Calculated properties

According to DFT-r2SCAN, ZrGeO4 (space group #65) has a calculated lowest direct bandgap of 1.952 eV.
Experimentally, GeBi2Te4 (R-3m) has a band gap of 0.2 eV (0 K). According to optB88-vdW, GeBi2Te4 (space group #160) has a calculated lowest direct bandgap of 0.386 eV.
According to DFT-r2SCAN, Ti3SiO8 (space group C2/m) (+2% biaxial strain in the (001) plane, other dimensions held) has a calculated lowest direct bandgap of 1.889 eV.
At the HSEsol level, Ti3N2O3 (space group #8) shows a calculated lowest direct bandgap of 2.861 eV.
At the r2SCAN+rVV10 level, SnMoS3Se (space group P3m1) (at 6 GPa) (remark: doubtful: the gap is so narrow that the bands may be crossed or inverted) shows a calculated lowest direct bandgap of 1.377 eV.
At the DFT (LDA) level, HfZrS2Se2 (space group #6) (+2.4% uniaxial strain along [010], other dimensions held) shows a calculated lowest direct bandgap of 0.567 eV.
According to PBE0@PBE, the calcium lead telluride CaPbTe2 (space group #123) (+1.6% biaxial strain in the (001) plane) has a calculated lowest direct bandgap of 2.060 eV.
When KI (Fm-3m) is measured, the band gap is 6.32 eV (from Wannier series limit, n=1 and 2 lines, optical exciton series). At the GW (G₀W₀@PBE) level, KI (space group Pm-3m) shows a calculated lowest direct bandgap of 5.597 eV.
According to PBE+U, the lithium titanium oxide Li8TiO6 (space group #185) has a calculated lowest direct bandgap of 4.532 eV.
At the HSE06@PBE level, ordered Hf0.5Zr0.5O2 (space group #7) (+2.25% biaxial strain in the (010) plane, other dimensions held) shows a calculated lowest direct bandgap of 5.970 eV.
According to PBE0@PBE, Li2NbPO6 (space group #146) (on the lattice of Li2NbSbO6) has a calculated lowest direct bandgap of 5.128 eV.
As measured, ZnSe (F-43m) has a band gap of 2.7 eV (p-type). At the WC level, sphalerite ZnSe shows a calculated lowest direct bandgap of 1.207 eV.
At the MS2 level, SiGe (space group P-3m1) shows a calculated lowest direct bandgap of 0.476 eV.
At the GW (G₀W₀@PBE) level, GeSiO4 (space group Cmmm) (-1.2% uniaxial strain along [100]) shows a calculated lowest direct bandgap of 5.134 eV.
When Cu2PbO2 (C2/c) is measured, the band gap is 1.7 eV (powder, optical measurement). According to PBEsol+D3(BJ), Cu2PbO2 (space group C2/c) has a calculated lowest direct bandgap of 0.776 eV.
At the GW (G₀W₀@PBE) level, smithsonite (ZnCO3) (space group R-3c) shows a calculated lowest direct bandgap of 6.823 eV.
At the PW91 level, ordered W0.75Mo0.25O3 (space group #107) (+2.4% biaxial strain in the (001) plane, other dimensions held) shows a calculated lowest direct bandgap of 0.225 eV.
At the PBE+D3(BJ) level, Na2Sb2TeSe3 (space group #6) (-1% biaxial strain in the (001) plane) shows a calculated lowest direct bandgap of 1.058 eV.
At the DFT-PBE level, the strontium lead hafnium oxide SrPbHf2O6 (space group #123) shows a calculated lowest direct bandgap of 3.198 eV.
According to GFN1-xTB (tight binding), SnSi6C7 (space group #160) has a calculated lowest direct bandgap of 2.719 eV.
According to RPBE, the calcium scandium silicide CaSc2Si2 (space group #99) has a calculated lowest direct bandgap of 0.570 eV.
At the GW (G₀W₀@PBEsol) level, elpasolite Cs2LiLaCl6 (remark: doubtful) shows a calculated lowest direct bandgap of 10.39 eV.
Measurements on unstrained CsSnCl1.5Br1.5 (alloy, Pm-3m) find a band gap of 2.26 eV (diffuse reflectance). According to HSE06@PBE, Cs2Sn2Cl3Br3 (space group #99) (+1.6% biaxial strain in the (110) plane) has a calculated lowest direct bandgap of 1.324 eV.
When ZnTe (P63mc) is measured, the band gap is 2.3 eV (nanostructure, micro-photoluminescence of single nanowires at room temperature). According to HSE06@PBE, wurtzite ZnTe (space group P63mc) has a calculated lowest direct bandgap of 2.242 eV.
At the HSEsol level, ordered AlP0.4As0.6 (space group #8) (on the lattice of Ga5P2As3) shows a calculated lowest direct bandgap of 3.016 eV.
Experimentally, unstrained CsCl (CsCl type, Pm-3m) has a band gap of 8.3 eV (mostly low-temperature values). According to DFT-PBE, β-CsCl (-1% uniaxial strain along [111]) has a calculated lowest direct bandgap of 4.785 eV.
At the PBE0@PBE level, tetragonal SrZrO3 (space group #140) (-3% uniaxial strain along [110]) shows a calculated lowest direct bandgap of 6.204 eV.
At the HSE06@PBE level, Sn2Sb2O7 (space group P21/c) shows a calculated lowest direct bandgap of 2.919 eV.
At the DFT-PBE level, MnZrO3 (space group R-3) (-1.6% uniaxial strain along [1-100]) shows a calculated lowest direct bandgap of 2.060 eV.
As measured, GaAs0.2Sb0.8 (alloy, F-43m) has a band gap of 0.68 eV (polycrystal, 300 K, optical). According to DFT-PBEsol, Ga5AsSb4 (space group I-4) (remark: doubtful: the gap is so narrow that the bands may be crossed or inverted) has a calculated lowest direct bandgap of 0.046 eV.
According to PBEsol+D3, the magnesium cadmium zinc oxide MgCd2Zn3O6 (space group #21) (-0.5% biaxial strain in the (010) plane) has a calculated lowest direct bandgap of 0.560 eV.
At the DFT-PBE level, ilmenite MgSnO3 shows a calculated lowest direct bandgap of 2.866 eV.